Calculated properties

ordered HfMo0.5W0.5O5 in Pm, monoclinic was studied in r²SCAN, where its lattice constant a equals 6.432 Å, its lattice constant b equals 3.763 Å, its lattice constant c equals 7.427 Å, its density equals 7.360 g/cm³, its mean distance to the nearest neighbour equals 1.881 Å and its β of the conventional cell equals 90.89 °.
Within r²SCAN, GaNb3N in Cmcm, orthorhombic (under biaxial strain of -1.6% in the (001) plane) is found to have a lattice constant a of 3.247 Å, a lattice constant b of 10.39 Å, a lattice constant c of 8.431 Å, a density of 8.461 g/cm³, a mean distance to the nearest neighbour of 2.263 Å and a shortest distance from Nb to its first shell of neighbours of 2.158 Å.
PtZr3Hf3Sb2 in P-62m, hexagonal (under biaxial strain of -1% in the (0001) plane) was studied in r²SCAN, where its lattice constant a equals 7.713 Å, its lattice constant c equals 3.733 Å, its density equals 10.77 g/cm³, its mean distance to the nearest neighbour equals 2.843 Å, its shortest distance from Hf to its first shell of neighbours equals 2.674 Å and its longest distance from Hf to its first shell of neighbours equals 2.674 Å.
Within r²SCAN, RuN2 in Pnnm is found to have a lattice constant a of 4.070 Å, a lattice constant b of 4.892 Å, a lattice constant c of 2.712 Å, a density of 7.941 g/cm³ and a mean distance to the nearest neighbour of 1.578 Å. In the lab, RuN2 (Pnnm) shows a = 4.073, b = 4.888, c = 2.707 Å (on the paper's own axes).